compound  symmetry  system  experimental value  method  remark  result
Al2(C8H22N2)(PO4)2F2  P-1  element: O  -  the Bethe-Salpeter equation for an X-ray absorption spectrum (on r2SCAN's bands)  at one of O's 4 sites  σ_abs at the first O K-edge XAS peak (BSE) 2.41 Mb
Cu2MnAl Heusler alloy  Fm-3m  -  volume 13.17 Å³/atom (diffraction)  r2SCAN, at 300 K with vibrations  -  vibrationally corrected r²SCAN volume at 300 K 13.07 A^3/atom
rock-salt hafnium nitride  -  -  -  r2SCAN  -  ρ_ph(300 K) along the best-conducting direction (r2SCAN) 15.64 μΩ cm
Sc3SiS2  No. 71  -  -  PBEsol  -  volume per atom 18.0 A^3/atom